Computed values

## CrNi$_5$ in P4/mmm, tetragonal
DFT (PBEsol) results
a: 2.439 angstrom
unit cell dimension c: 10.54 angstrom
density: 9.149 g cm⁻³
average nearest-neighbor distance: 2.439 angstrom

## Al2SiO5 in Pnnm
r2SCAN meta-GGA results
a: 7.783 angstrom
b: 7.892 angstrom
unit cell dimension c: 5.558 angstrom
density: 3.152 g cm⁻³
average nearest-neighbor distance: 1.701 angstrom
shortest center-to-vertex distance in the Al coordination polyhedron: 1.814 angstrom
experiment: a = 7.793, b = 7.897, c = 5.556 Å (diffraction, on the paper's own axes), density = 3.144 g/cm³ (andalusite, 298 K)

## Cs$_2$RbFeF$_6$ in I4/m, tetragonal, opposite spins on successive (001) layers
DFT (PBEsol) results
a: 6.472 angstrom
unit cell dimension c: 9.228 angstrom
density: 4.477 g cm⁻³
average nearest-neighbor distance: 2.247 angstrom

## WMo$_2$S$_2$Se$_2$Te$_2$ in P3m1, trigonal, P3m1 configuration, 0% heteroatomic pairs
r²SCAN+rVV10 results
a: 3.324 angstrom
unit cell dimension c: 20.58 angstrom
density: 7.190 g cm⁻³
average nearest-neighbor distance: 2.554 angstrom

## ReTe$_2$Cl$_{12}$ in P-1, triclinic, -2.4% [001] uniaxial strain
r²SCAN+rVV10 results
a: 6.486 angstrom
b: 6.893 angstrom
unit cell dimension c: 10.30 angstrom
density: 3.634 g cm⁻³
average nearest-neighbor distance: 2.343 angstrom
shortest center-to-vertex distance in the Re coordination polyhedron: 2.356 angstrom

## PbCd$_4$S$_3$Se$_2$ in Imm2, orthorhombic
HSE06 hybrid DFT results
a: 4.280 angstrom
b: 4.326 angstrom
unit cell dimension c: 31.03 angstrom
density: 5.266 g cm⁻³
average nearest-neighbor distance: 2.611 angstrom

## HfZr$_6$N$_7$ in R-3m, rhombohedral, under 3 GPa
r2SCAN meta-GGA results
a: 3.220 angstrom
unit cell dimension c: 55.45 angstrom
density: 8.242 g cm⁻³
average nearest-neighbor distance: 2.272 angstrom
shortest center-to-vertex distance in the Hf coordination polyhedron: 2.240 angstrom
maximum first-shell bond length around hafnium: 2.240 angstrom

## Cd$_3$Hg$_2$SSe$_4$ in R3m, rhombohedral, +1% [0001] uniaxial strain
r2SCAN meta-GGA results
a: 4.307 angstrom
unit cell dimension c: 53.41 angstrom
density: 6.307 g cm⁻³
average nearest-neighbor distance: 2.635 angstrom
shortest center-to-vertex distance in the Se coordination polyhedron: 2.652 angstrom
maximum first-shell bond length around selenium: 2.681 angstrom

## In2Ga2N3As in P3m1, -1.6% uniaxial strain along [0001]
r2SCAN meta-GGA results
a: 3.584 angstrom
unit cell dimension c: 11.51 angstrom
density: 6.303 g cm⁻³
average nearest-neighbor distance: 2.063 angstrom
shortest center-to-vertex distance in the N coordination polyhedron: 1.925 angstrom
maximum first-shell bond length around nitrogen: 2.174 angstrom

## Ba3Ge4 in Immm, at 4.5 GPa
r2SCAN meta-GGA results
a: 4.149 angstrom
b: 4.913 angstrom
unit cell dimension c: 19.07 angstrom
density: 6.003 g cm⁻³
average nearest-neighbor distance: 2.873 angstrom
shortest center-to-vertex distance in the Ge coordination polyhedron: 2.497 angstrom

## Ag$_3$PS$_4$ in Pmn2$_1$, orthorhombic, -1.2% [010] uniaxial strain
r2SCAN meta-GGA results
a: 7.645 angstrom
b: 6.852 angstrom
unit cell dimension c: 6.531 angstrom
density: 4.687 g cm⁻³
average nearest-neighbor distance: 2.229 angstrom
shortest center-to-vertex distance in the S coordination polyhedron: 2.041 angstrom
experiment: Ag3PS4 (Pmn21): a = 7.638, b = 6.853, c = 6.498 Å (single crystal, 296 K, single-crystal XRD, on the paper's own axes)

## As$_4$Te$_5$ in P2$_1$/m, monoclinic, under 1.5 GPa
HSE06+D3 results
a: 7.750 angstrom
b: 8.470 angstrom
unit cell dimension c: 8.493 angstrom
density: 5.704 g cm⁻³
average nearest-neighbor distance: 2.564 angstrom
shortest center-to-vertex distance in the As coordination polyhedron: 2.479 angstrom

## fcc Fe in Fm-3m
r2SCAN meta-GGA results
a: 3.647 angstrom
density: 7.644 g cm⁻³
average nearest-neighbor distance: 2.579 angstrom
maximum first-shell bond length around iron: 2.579 angstrom
experiment: a = 3.65 Å (fcc, phase stable above 912 C), density = 7.65 g/cm³ (γ, fcc, high-temperature phase)

## WRu$_2$Ni$_3$Al$_4$ in P4mm, tetragonal, +2% [110] uniaxial strain
r2SCAN meta-GGA results
a: 2.962 angstrom
unit cell dimension c: 14.62 angstrom
density: 8.675 g cm⁻³
average nearest-neighbor distance: 2.512 angstrom
shortest center-to-vertex distance in the Ni coordination polyhedron: 2.462 angstrom
maximum first-shell bond length around nickel: 2.962 angstrom

## Cr$_4$Al$_{11}$ in P-1, triclinic, under 8 GPa
r2SCAN meta-GGA results
remark: doubtful: the cells may differ in a second way, such as a distortion that only some of them made, so their differences needn't come from the stated change
a: 4.859 angstrom
b: 5.015 angstrom
unit cell dimension c: 8.741 angstrom
density: 4.145 g cm⁻³
average nearest-neighbor distance: 2.458 angstrom
shortest center-to-vertex distance in the Cr coordination polyhedron: 2.394 angstrom

## monoclinic In$_2$Ge$_2$O$_7$, biaxial ε$_∥$ = -1.2%, (100) plane
HSE06 hybrid DFT results
a: 6.749 angstrom
b: 8.740 angstrom
unit cell dimension c: 4.891 angstrom
density: 5.734 g cm⁻³
ε$_{zz}$ (z normal to the (100) plane): 1.172 %
experiment: In2Ge2O7 (C2/m): a = 6.647, b = 8.773, c = 4.918 Å (300 K, X-ray diffraction, on the paper's own axes)

## Hf6Co4Cu5Au in Amm2, -0.8% uniaxial strain along [001]
r2SCAN meta-GGA results
a: 6.371 angstrom
b: 11.68 angstrom
unit cell dimension c: 6.639 angstrom
density: 12.24 g cm⁻³
average nearest-neighbor distance: 2.557 angstrom
shortest center-to-vertex distance in the Hf coordination polyhedron: 2.540 angstrom

## La4Y3AlO12 in P-1, +2.4% biaxial strain in the (100) plane
r2SCAN meta-GGA results
a: 5.608 angstrom
b: 6.069 angstrom
unit cell dimension c: 8.588 angstrom
density: 5.917 g cm⁻³
average nearest-neighbor distance: 2.176 angstrom
shortest center-to-vertex distance in the Al coordination polyhedron: 1.943 angstrom

## BaCa$_3$O$_4$ in Cmmm, orthorhombic, under 6 GPa
HSE06 hybrid DFT results
a: 6.993 angstrom
b: 9.848 angstrom
unit cell dimension c: 3.463 angstrom
density: 4.479 g cm⁻³
average nearest-neighbor distance: 2.410 angstrom
shortest center-to-vertex distance in the O coordination polyhedron: 2.354 angstrom

## Mn$_2$Fe$_3$Pt$_2$Ni in Pmm2, orthorhombic
r2SCAN meta-GGA results
remark: not the ground state; doubtful
a: 3.502 angstrom

## KCd$_2$Zn$_2$As$_3$ in R-3m, rhombohedral
r2SCAN meta-GGA results
a: 4.236 angstrom
unit cell dimension c: 37.85 angstrom
density: 5.246 g cm⁻³
average nearest-neighbor distance: 2.671 angstrom

## MgPd$_4$Zn$_2$Ga in P4/mmm, tetragonal
r2SCAN meta-GGA results
a: 4.104 angstrom
unit cell dimension c: 6.869 angstrom
density: 9.337 g cm⁻³
average nearest-neighbor distance: 2.655 angstrom

## OF$_2$ in Pnma, orthorhombic
r²SCAN+D3(BJ) results
remark: doubtful
a: 9.578 angstrom
b: 3.086 angstrom
unit cell dimension c: 5.309 angstrom
density: 2.286 g cm⁻³
average nearest-neighbor distance: 1.417 angstrom

## Ir$_2$CuAl$_4$ in R-3m, rhombohedral, biaxial ε$_∥$ = +1.5%, (0001) plane
r2SCAN meta-GGA results
a: 4.275 angstrom
unit cell dimension c: 19.77 angstrom
density: 8.850 g cm⁻³
average nearest-neighbor distance: 2.508 angstrom
shortest center-to-vertex distance in the Ir coordination polyhedron: 2.493 angstrom
maximum first-shell bond length around iridium: 2.901 angstrom